DFT (PBEsol) gives tetragonal CaWSe$_{2}$O$_{2}$ (space group I4$_{1}$) a maximum zone-centre phonon frequency ω$_{max}$ of the modelled cell of 847.2 cm⁻¹.
DFT (PBEsol) gives monoclinic Ba$_{2}$Ag$_{2}$S$_{2}$Se (space group C2/m) (+3% biaxial strain in the (001) plane) a lowest optical phonon frequency at Γ (imaginary shown as negative) of 44.12 cm⁻¹.
r2SCAN meta-GGA gives trigonal GaSiO$_{3}$ (space group P$\bar{3}$1m) an effective mass of electrons of 0.39 m0.
r2SCAN+rVV10 predicts that trigonal PbGe$_{2}$SeTe$_{2}$ (space group P3m1) has a calculated energy band gap of 0.78 eV.
HSE06 hybrid DFT predicts that monoclinic BaSr$_{5}$SSe$_{3}$Te$_{2}$ (space group Cm) (-1.6% uniaxial strain along [100]) (remark: without LO-TO splitting) has a maximum zone-center phonon frequency (no LO-TO splitting) of 190 cm⁻¹.
r2SCAN meta-GGA gives tetragonal Ta$_{5}$V (space group P4/mmm) (+1.5% uniaxial strain along [110]) a volume per atom of 17.4 Å³ per atom.
HISS+SOC predicts that Ti2WMoS2Se6 (space group Pmm2) (-1% biaxial strain in the (010) plane) has an electronic DOS in a window of about ±0.4 eV centered on the Fermi energy of 0.230 states/eV per atom.
r2SCAN meta-GGA gives Si4Se5SO2 (space group C2) an enthalpy of formation of -1.06 eV atom⁻¹.
PET-MAD-S 1.6+D3(BJ) (machine-learned potential) predicts that In2Al2AsBi3 (space group P3m1) has a lowest optical phonon frequency at Γ (imaginary shown as negative) of 25.03 cm⁻¹.
HSE06 hybrid DFT gives MgZn2N2 (space group P-3m1) (-1% biaxial strain in the (0001) plane) a calculated energy band gap of 1.44 eV.
HSE06+BSE predicts that Ba3Sc2WO9 (space group P-3m1) has a ground-state direct-exciton binding energy of 0.732 eV and a BSE refractive index at 589 nm of 2.210.
HISS predicts that GeSi3C4 (space group P-4m2) (+3% uniaxial strain along [001], other dimensions held) has a calculated energy band gap of 2.58 eV.
PBEsol on HSE06 bands with spin–orbit coupling gives 2H-SiGe (-2.4% biaxial strain in the (0001) plane) (remark: doubtful) an isotropically averaged electron mobility μ$_{e}$ at 300 K of 432.8 cm²/Vs, a directionally averaged electron mobility in the plane of the applied strain at T = 300 K of 331.1 cm²/Vs, a hole mobility μ$_{h}$ at 300 K (averaged over directions) of 7134 cm²/Vs, an average hole mobility in the strained plane at 300 K of 9405 cm²/Vs and a μ$_{h}$ (300 K, perpendicular to the strained plane) of 2593 cm²/Vs.
DFT-LDA predicts that rhombohedral La$_{2}$Ge$_{2}$Se (space group R$\bar{3}$m) (at 2 GPa) has an electronic DOS in a window of about ±0.2 eV centered on the Fermi energy of 0.349 states/eV per atom.
TASK gives LiAgSO4 (space group I-4) an effective mass of electrons of 0.71 m0.
HSE06 hybrid DFT predicts that tetragonal V$_{4}$GaGe (space group P4/mmm) (-1% biaxial strain in the (001) plane) has a volume per atom of 13.3 Å³ per atom.
PET-OMat-S (machine-learned potential) gives rhombohedral Na$_{2}$ScInI$_{6}$ (space group R3) a B$_{0}$ of 13 GPa.
DFT (PBEsol) gives BaCaIn2AsP (space group C2/m) a volume per atom of 27.7 Å³ per atom.
WC predicts that hexagonal TiAgSn (space group P6$_{3}$/mmc) (remark: doubtful: it includes the strain energy of another functional's geometry) has an enthalpy of formation of -0.15 eV atom⁻¹.
PET-OMAD-S+D3(BJ) (machine-learned potential) predicts that tetragonal BeZn$_{2}$S$_{2}$Se (space group I$\bar{4}$m2) has a volume per atom of 17.9 Å³ per atom.
DFT-LDA predicts that Pd3Zn (space group I4/mmm) has an electronic DOS in a window of about ±0.2 eV centered on the Fermi energy of 0.850 states/eV per atom and a ⟨v$_{F}$⟩ of 2.839 10⁵ m/s.
PET-OMAD-S (machine-learned potential) gives monoclinic Sr$_{6}$Te$_{3}$S$_{2}$Se (space group C2) a B$_{0}$ of 41 GPa.
r2SCAN+D3(BJ)-ATM predicts that MgZn2Se3 (space group Imm2) has an effective mass of electrons of 0.16 m0.
DFT (PBEsol) predicts that MoPtNi2 (space group I-4m2) has a (ρλ)_avg over directions of 9.809 10⁻¹⁶ Ω m², a ρλ perpendicular to the c-axis of 7.788 10⁻¹⁶ Ω m², a bulk resistivity × MFP, c direction of 20.38 10⁻¹⁶ Ω m², a VRH Poisson's ratio of 0.326, a longitudinal sound speed in the polycrystalline material of 5.606 km/s and a polycrystalline transverse sound velocity of 2.849 km/s.
DFT (PBEsol) gives NaYS2 (space group R-3m) a volume per atom of 22.1 Å³ per atom. In experiments on it, the volume is 22.49 Å³/atom (302 K, diffraction).
DFT-LDA predicts that monoclinic NbCdI$_{4}$ (space group C2/m) (on the lattice of VCdI4) has an electronic DOS in a window of about ±0.2 eV centered on the Fermi energy of 1.018 states/eV per atom.
HSE06 hybrid DFT predicts that monoclinic LaY$_{2}$Tl$_{3}$Se$_{6}$ (space group C2/m) has a calculated energy band gap of 2.00 eV.
r2SCAN meta-GGA gives La4Ru4Si3Ge (space group I4mm) a calculated density of 7.096 g/cc, an average nearest-neighbor distance of 2.652 Å, a unit-cell edge length a of 6.036 Å, a unit-cell edge length c of 14.35 Å, a mean bond length at the Ge site for 4-fold coordination of 2.513 Å and a mean bond length at the Si site for 4-fold coordination of 2.424 Å.
r2SCAN meta-GGA predicts that orthorhombic Zr$_{4}$AgAu$_{3}$Zn$_{4}$ (space group Imm2) has a calculated density of 10.37 g/cc, an average nearest-neighbor distance of 2.729 Å, a unit-cell edge length a of 4.535 Å, a unit-cell parameter b of 11.91 Å, a unit-cell edge length c of 7.861 Å and a mean bond length at the Ag site for 11-fold coordination of 2.901 Å.
r2SCAN meta-GGA gives tetragonal RhAg$_{4}$ (space group I4/m) (-1.2% uniaxial strain along [001]) a lowest optical phonon frequency at Γ (imaginary shown as negative) of 106.2 cm⁻¹.
PET-MAD-S 1.6 (machine-learned potential) predicts that rhombohedral SrThI$_{6}$ (space group R$\bar{3}$) has a volume per atom of 47.7 Å³ per atom.
DD-r2SCANH+SOC gives rhombohedral CaS$_{2}$O$_{6}$ (space group R3) a calculated energy band gap of 9.81 eV.